Q: What does PET-OMAD-S (machine-learned potential) give for Al$_{2}$Ba$_{3}$Si$_{2}$ (Immm, no. 71) (ε$_{biax}$ = +0.5% in the (001) plane)?
A: The atomic volume is 30.4 Å³ per atom.
In experiments on unstrained Al2Ba3Si2 (Immm), the volume is 29.86 Å³/atom (diffraction).

Q: What does PBE+D3(BJ) give for Sn$_{5}$MgO$_{6}$ (P4mm, no. 99) (ε$_{biax}$ = -0.8% in the (001) plane)?
A: The atomic volume is 17.2 Å³ per atom.

Q: What does SevenNet-l3i5 (machine-learned potential) give for ZrHfSrBaO$_{6}$ (Pmmm, no. 47)?
A: The atomic volume is 14.8 Å³ per atom.

Task: estimate the PET-OMat-S+D3(BJ) (machine-learned potential) result for Co4GeSi3 (R3) (+1% biaxial strain in the (10-10) plane).
Answer: atomic volume 11.0 Å³ per atom